Computed values

With PET-MAD-S 1.6 (machine-learned potential), we obtain for CsPbSnF₅ (Fmmm, no. 69) (remark: without LO-TO splitting) a highest zone-center phonon frequency of 415 cm⁻¹. With MACE-MPA-0 (machine-learned potential), we obtain for BaAl2SnO6 (P4/mmm) (remark: without LO-TO splitting) a highest zone-center phonon frequency of 742 cm⁻¹. Calculations on MnGeSb₂TeSe₄ (Cm, no. 8) with PET-OMat-S (machine-learned potential) (remark: without LO-TO splitting) yield a highest zone-center phonon frequency of 195 cm⁻¹. Calculations on K₂Pb₂CS (P3m1, no. 156) with SevenNet-l3i5 (machine-learned potential) (remark: without LO-TO splitting) yield a highest zone-center phonon frequency of 373 cm⁻¹. Calculations on SrCa₂F₆ (I4/mmm, no. 139) ((001) biaxial strain, ε = -1%) with r2SCAN+D3(BJ) (remark: without LO-TO splitting) yield a highest zone-center phonon frequency of 424 cm⁻¹. With MACE-MPA-0 (machine-learned potential), we obtain for La₂ZnZrO₆ (R3̄, no. 148) (remark: without LO-TO splitting) a highest zone-center phonon frequency of 660 cm⁻¹. With PW91, we obtain for GaAs (F-43m) (on the lattice of GaP) (remark: without LO-TO splitting) a highest zone-center phonon frequency of 295 cm⁻¹. In the lab, unstrained GaAs (F-43m) shows a highest zone-centre phonon of 268.2 cm⁻¹ (far-infrared ellipsometry). With PBE, we obtain for InBN₂ (P4̄m2, no. 115) (remark: without LO-TO splitting) a highest zone-center phonon frequency of 865 cm⁻¹. Calculations on ordered In₀.₅Ga₀.₅AlO₃ (Cm, no. 8) with MACE-MPA-0 (machine-learned potential) (remark: without LO-TO splitting) yield a highest zone-center phonon frequency of 769 cm⁻¹. Calculations on ordered Zr₀.₈Hf₀.₂N (R3̄m, no. 166) with SevenNet-l3i5 (machine-learned potential) (remark: without LO-TO splitting) yield a highest zone-center phonon frequency of 480 cm⁻¹. With PET-OMat-S (machine-learned potential), we obtain for SbNbO4 (Cmmm) (remark: without LO-TO splitting) a highest zone-center phonon frequency of 627 cm⁻¹. With PBE, we obtain for tantala (Cmmm, no. 65) (remark: without LO-TO splitting) a highest zone-center phonon frequency of 833 cm⁻¹. Calculations on ordered W₀.₅Mo₀.₅S₁.₅Se₀.₅ (P3m1, no. 156) ((0001) in-plane biaxial strain of -4.5%, no out-of-plane cell relaxation) with PBE+D3(BJ) (remark: without LO-TO splitting) yield a highest zone-center phonon frequency of 481 cm⁻¹. Calculations on ferroelectric LN (under uniaxial strain of +1.6% in the [0001] direction) with PBEsol (remark: without LO-TO splitting) yield a highest zone-center phonon frequency of 872 cm⁻¹. Measurements on unstrained LiNbO3 (R-3) find a highest zone-centre phonon of 738 cm⁻¹ (powder, Raman scattering). Calculations on a freestanding sheet of HfSSe (+1% in-plane biaxial strain) with WC (remark: without LO-TO splitting) yield a highest zone-center phonon frequency of 306 cm⁻¹. Calculations on Y₃AlO₆ (R3, no. 146) with SevenNet-l3i5+D3(BJ) (machine-learned potential) (remark: without LO-TO splitting) yield a highest zone-center phonon frequency of 637 cm⁻¹.